First-principles data

| Compound | Symmetry | Case | Functional | Mean atomic volume [Å3/atom] | experiment |
|---|---|---|---|---|---|
| cubic Ti$_2$C | - | +3% biaxial strain parallel to (001) | PET-OMat-S (machine-learned potential) | 13.6 | - |
| SnCdO$_2$ | P4mm | - | PBE+D3(BJ) | 17.0 | - |
| ReW3S4Te4 | Pm | - | PBE+D3(BJ) | 21.3 | - |
| Si$_6$C$_5$Ge | Cm | +0.5% biaxial strain parallel to (001) | GGA-PBE | 12.0 | - |
| BaSrHfTiO6 | F-43m | at 5 GPa | CHGNet 0.3.0 (machine-learned potential) | 13.2 | - |
| Ni$_5$Cd$_4$Ga | P4/m | - | r²SCAN | 14.1 | - |
| ErS | F-43m | -2.25% biaxial strain in the (001) plane | GGA-PBE | 29.7 | unstrained ErS (Fm-3m): volume 20.15 Å³/atom (diffraction) |
| RuCuAl$_4$ | P4/nmm | +2% biaxial strain parallel to (001) | PET-OMat-S (machine-learned potential) | 16.8 | - |